Simulation summary

Cs<sub>2</sub>O in R-3m, shear strain of +3% between the [0001] and [1-100] directions | DFT (PBE) | calculated minimum direct band gap 1.027 eV [experiment: unstrained Cs2O (R-3m): smallest direct gap = 2.2 eV (powder, 4.2 K, optical absorption)]
Ga5AlN5P in P3m1, +2.25% shear strain between [1-100] and [11-20] | DFT (PBEsol) | ⟨d<sub>NN</sub>⟩ 1.969 Å | min. Al–1NN distance 1.897 Å | distance from aluminum to the furthest atom in its first coordination sphere 1.967 Å
SiGe in R3m | GFN1-xTB (tight binding) | volume 23.1 Å3/atom
HgTe in P3221 | PET-MAD-S 1.6+D3(BJ) (machine-learned potential) | VRH shear modulus G 12.69 GPa | E<sub>Hill</sub> 31.81 GPa | elastic stiffness constant C<sub>11</sub> 34.23 GPa | elastic stiffness constant C<sub>12</sub> 7.36 GPa | elastic stiffness constant C<sub>13</sub> 18.41 GPa | elastic stiffness constant C<sub>33</sub> 44.69 GPa [experiment: HgTe (F-43m): shear modulus = 14.7 GPa, Young's modulus = 39.4 GPa (290 K, Hill average from single-crystal stiffnesses)]